DFT results

Within r2SCAN0, orthorhombic ordered Sc<sub>0.5</sub>Al<sub>0.5</sub>N (space group Pna2<sub>1</sub>) is found to have a theoretical lowest direct band-gap energy E<sub>dir</sub> of 5.417 eV. rhombohedral Sc<sub>5</sub>Al<sub>2</sub>N<sub>7</sub> (space group R-3m) was studied in MACE-MPA-0 (machine-learned potential), where its ΔH<sub>f</sub> equals -1.71 eV/atom. tetragonal Mn<sub>6</sub>CuAlC<sub>2</sub> (space group P4/mmm) was studied in PBEsol, where its ΔH<sub>f</sub> equals -0.08 eV/atom. In experiments on Rh (Fm-3m), the density is 12.41 g/cm³ (at STP) and a = 3.798 Å. fcc rhodium metal was studied in PBEsol, where its crystallographic density D<sub>x</sub> equals 12.67 g/cm^3, its mean NN distance equals 2.672 Å, its unit-cell parameter a equals 3.779 Å and its average distance from the Rh site to its 12 nearest neighbors equals 2.672 Å. Within PET-OMAD-S+D3(BJ) (machine-learned potential), monoclinic Cs<sub>5</sub>RbBr<sub>6</sub> (space group P2/m) ([100] axis strained uniaxially by -0.8%) is found to have an atomic volume of 34.7 Å^3/atom. Within LDA, orthorhombic MgCdZn<sub>2</sub>O<sub>4</sub> (space group Pmm2) (ε<sub>biax</sub> = -1% in the (100) plane) is found to have a lowest Γ-point phonon frequency excluding acoustic modes (imaginary reported as negative) of 69.15 cm-1. tetragonal Li<sub>2</sub>MgNb<sub>2</sub>O<sub>7</sub> (space group I4/mmm) was studied in PBE, where its lowest Γ-point phonon frequency excluding acoustic modes (imaginary reported as negative) equals -227.7 cm-1. Experiment gives unstrained NaOH (P21/m) a volume of 10.98 Å³/atom (diffraction). monoclinic NaOH (space group P21/m) (+2% biaxial strain in the (001) plane) was studied in r2SCAN, where its atomic volume equals 10.8 Å^3/atom. A sheet of BP was studied in PBE, where its E<sub>vac</sub> − E<sub>CBM</sub> equals 4.23 eV. tetragonal La<sub>2</sub>PbS<sub>4</sub> (space group I-42d) (ε<sub>biax</sub> = -1.6% in the (110) plane) was studied in PBEsol, where its hole effective mass m<sub>h</sub>* harmonically averaged over directions equals 0.793 m_0, its strain energy equals 4.491 meV/atom and its avg. in-plane stress (+ = tension) equals -1.911 GPa. CuGaW2O8 (space group P2) was studied in PET-MAD-S 1.6+D3(BJ) (machine-learned potential) (remark: without LO-TO splitting), where its highest phonon wavenumber at q = 0 (without LO–TO splitting) equals 830 cm-1. Within r2SCAN, cubic ordered Si<sub>0.125</sub>Ge<sub>0.875</sub> (space group P-43m) (ε<sub>biax</sub> = +1% in the (110) plane) is found to have a theoretical energy band gap of 0.29 eV.